Calculated properties

Calculations on ordered In0.25Al0.5Ga0.25Te0.25Se0.75 [Cm] with rev-vdW-DF2 yield a calculated energy gap of 0.81 eV. With PBEsol+DMFT, we obtain for tantalum niobium boride (Ta2NbB4) [Immm] a calculated energy gap of 0.00 eV. With HSE12, we obtain for magnesium platinum silicide (MgPtSi) [F-43m] a calculated energy gap of 0.00 eV. In experiments on MgPtSi (phase not stated), the band gap is 0 eV (a metal, no gap). With DFT-HSE06, we obtain for As2C2Ti3W [P3m1] a calculated energy gap of 0.00 eV. With TASK, we obtain for fergusonite lutetium niobate (+1% biaxial strain in the (001) plane) a calculated energy gap of 4.74 eV. With DFT-r2SCAN, we obtain for GeInO7SiY [P1] a calculated energy gap of 4.01 eV. With LAK, we obtain for BaSrBi2O2S3 [Cm] a calculated energy gap of 2.22 eV. With GW (G₀W₀@HSE06), we obtain for intermetallic TiAuIn [F-43m] a calculated energy gap of 0.63 eV. With OFR2, we obtain for intermetallic ScZn2Ga [P4/mmm] a calculated energy gap of 0.00 eV. Calculations on ordered In2S0.5Se0.5 [C2/m] (+2% biaxial strain in the (001) plane) with vdW-DF-cx yield a calculated energy gap of 0.00 eV. Calculations on ordered Cd0.25Mg0.75S0.5Te0.5 [Pm] (+1.5% biaxial strain in the (001) plane, other dimensions held) with HISS yield a calculated energy gap of 2.21 eV. Calculations on BeSeTe3Zn3 [R3m] with evGW0@r2SCAN yield a calculated energy gap of 2.34 eV. With DFT (LDA), we obtain for ScTi2Ga4 [I4/mmm] a calculated energy gap of 0.00 eV. Calculations on SnSi4C5 [I-4m2] with DFT-HSE06 yield a calculated energy gap of 1.94 eV. Calculations on cubic trivanadium silicide (+0.8% uniaxial strain along [111]) with DFT-HSE06 yield a calculated energy gap of 0.00 eV. In experiments on unstrained V3Si (Pm-3n), the band gap is 0 eV (a metal, no gap). Calculations on Nb2WMo [F-43m] with MS-PBEl yield a calculated energy gap of 0.00 eV. Calculations on Br4O4Sc3V [Fmm2] (at 6 GPa) with DD-RSH-CAM yield a calculated energy gap of 4.80 eV. Calculations on intermetallic NbCo2Cu [Fm-3m] (-0.75% biaxial strain in the (001) plane) with DFT (LDA) yield a calculated energy gap of 0.00 eV. Calculations on tantalum niobium vanadium nitride (TaNb2VN4) [P3m1] with N12 yield a calculated energy gap of 0.00 eV. With DFT-HSE06, we obtain for titanium niobium silicide (Ti3NbSi2) [Cmmm] a calculated energy gap of 0.00 eV. With DFT-HSE06, we obtain for 1T-manganese diselenide [P-3m1] a calculated energy gap of 0.00 eV. With DFT-PBEsol, we obtain for CoCu2S4Si [I-42m] (remark: not the ground state) a calculated energy gap of 0.00 eV. With LAK, we obtain for intermetallic AuAg2Zn [I-4m2] a calculated energy gap of 0.00 eV. Calculations on niobium monoxide [Pm-3m] (-0.5% uniaxial strain along [111]) with HSE12s yield a calculated energy gap of 0.00 eV. Measurements on unstrained NbO (Pm-3m) find a band gap of 0 eV (a metal, no gap).